{"compound": "monoclinic K3Ca2MoO6", "space_group": "C2/m", "method": "r2SCAN+U", "volume [Å³/atom]": 14.8}
{"compound": "rhombohedral Cm2H4Se", "space_group": "R-3m", "method": "r2SCAN", "volume [Å³/atom]": 13.5}
{"compound": "tetragonal MnFeCo2", "space_group": "P4/mmm", "method": "r2SCAN", "volume [Å³/atom]": 11.5}
{"compound": "orthorhombic TaVMo14", "space_group": "Cmmm", "method": "r2SCAN", "volume [Å³/atom]": 15.6}
{"compound": "monoclinic Bi4O5I2", "space_group": "P21", "method": "r2SCAN", "volume [Å³/atom]": 22.1, "lab value": "volume 21.48 Å³/atom (diffraction)"}
{"compound": "BaAsO3", "space_group": "P1", "method": "r2SCAN", "volume [Å³/atom]": 18.5}
{"compound": "tetragonal RaFeBr4", "space_group": "I4122", "method": "r2SCAN+U+rVV10", "volume [Å³/atom]": 39.2}
{"compound": "tetragonal Nb8W", "space_group": "I4/mmm", "method": "r2SCAN", "volume [Å³/atom]": 17.8}